Computed values

Q: What does DFT-PBEsol give for CaBrCl in P2/m, no. 10 (under biaxial strain of -1.2% in the (001) plane)?
A: The lowest q = 0 optical phonon frequency ν_opt (minus sign if imaginary) is 31.27 cm⁻¹, the mean clamped-ion dielectric constant is 3.096 and the n∞ (orientational average) is 1.760.

Task: estimate the DFT-PBEsol result for CdZnTe2 in P3m1, no. 156.
Answer: lowest q = 0 optical phonon frequency ν_opt (minus sign if imaginary) 32.53 cm⁻¹

Q: What does MACE-MPA-0 (machine-learned potential) give for Sr2TiMoTe6 in P-3m1, no. 164 (remark: doubtful: it relaxed to a cell whose proportions differ from the given one's by over 8%; without LO-TO splitting)?
A: The highest optical phonon frequency at Γ is 163 cm⁻¹.

Task: estimate the DFT-PBE result for Ti2N2O in Cmc21, no. 36 (in the Ge2N2O lattice) (remark: doubtful).
Answer: effective mass of electrons 1.15 m₀

Q: What does PET-OMat-S (machine-learned potential) give for Sc2AlGaN4 in Pmmm?
A: The incompressibility is 200 GPa.

Task: estimate the DFT (r2SCAN) result for Mn2OSe in I-4m2, no. 119 (remark: not the ground state; doubtful: it includes the strain energy of another functional's geometry).
Answer: enthalpy of formation -0.83 eV atom⁻¹

Task: estimate the DFT-PBE result for Ga5InP4As2 in Cm, no. 8.
Answer: hole effective mass (harmonic mean over directions) 0.179 m₀

Q: What does DFT-PBEsol give for B2 NbRu?
A: The DOS near EF (about ±0.2 eV) is 1.567 states/eV per atom and the average Fermi velocity is 3.374 10⁵ m/s.

Q: What does AM05 give for ScCdInO4 in R3m, no. 160?
A: The atomic volume is 13.9 Å³ per atom.

Task: estimate the MACE-MPA-0 (machine-learned potential) result for InBNSb in P3m1.
Answer: atomic volume 18.5 Å³ per atom

Task: estimate the hybrid DFT (HSE06) result for ScCu2InO4 in P-3m1, no. 164 (under biaxial strain of +2% in the (0001) plane).
Answer: calculated band gap 2.09 eV

As measured, Co (Fm-3m) has a saturation moment per atom of 1.7 μB (fcc, bulk phase value).
Q: What does DFT (r2SCAN) give for Co in Fm-3m, no. 225?
A: The net spin moment is 1.86 μB/atom.

Q: What does LDA (VWN) give for WS3 in Pm-3m?
A: The DOS near EF (about ±0.2 eV) is 0.637 states/eV per atom and the average Fermi velocity is 5.414 10⁵ m/s.

Q: What does DFT-PBEsol give for NbP in I41md, no. 109 (under biaxial strain of -0.75% in the (110) plane)?
A: The relative change in the (110) interplanar spacing is 0.347 %.

Q: What does DFT-PBEsol give for BaSeO3 in P21/m, no. 11 (in the SrSeO3 lattice)?
A: The VRH shear modulus G is 35.67 GPa, the modulus of elasticity (Hill average) is 94.51 GPa, the Poisson's ratio (Hill) is 0.325, the polycrystalline P-wave velocity is 4.853 km/s and the aggregate shear-wave velocity VS is 2.473 km/s.

Q: What does DFT-PBE give for SnSi2Ge3 in P3m1, no. 156 (at 1 GPa)?
A: The DOS near EF (about ±0.2 eV) is 0.046 states/eV per atom.

Task: estimate the PET-OMat-S (machine-learned potential) result for NaCuCl2 in P4/mmm, no. 123.
Answer: enthalpy of formation -1.11 eV atom⁻¹

Task: estimate the LAK result for cubic HfO2 in Fm-3m.
Answer: energy relative to the Pca21 phase 73.91 meV atom⁻¹

Task: estimate the DFT-PBEsol result for Cd3SeTe2 in P3m1.
Answer: incompressibility 44 GPa

Task: estimate the rev-vdW-DF2 result for MgSn3O4 in P4mm.
Answer: effective mass of electrons 0.49 m₀

As measured, TiO (Fm-3m) has a volume of 9.11 Å³/atom (diffraction).
Task: estimate the MACE-MPA-0 (machine-learned potential) result for TiO in P-6m2, no. 187.
Answer: atomic volume 9.6 Å³ per atom

Task: estimate the DFT-PBEsol result for w-AlN (+1.5% uniaxial strain parallel to [11-20]).
Answer: mean strain normal to the load axis -0.394 %

Task: estimate the DFT-PBEsol result for Cd2Zn2S3Se in P3m1 (+3% biaxial strain in the (0001) plane, other dimensions held).
Answer: energy difference ΔE with respect to the unstrained lattice 15.31 meV atom⁻¹ and mean in-plane stress (negative in compression) 3.639 GPa

Q: What does PBE+D3 give for In2Si2O7 in C2/m (-1.2% uniaxial strain along [100])?
A: The effective mass of electrons is 0.36 m₀.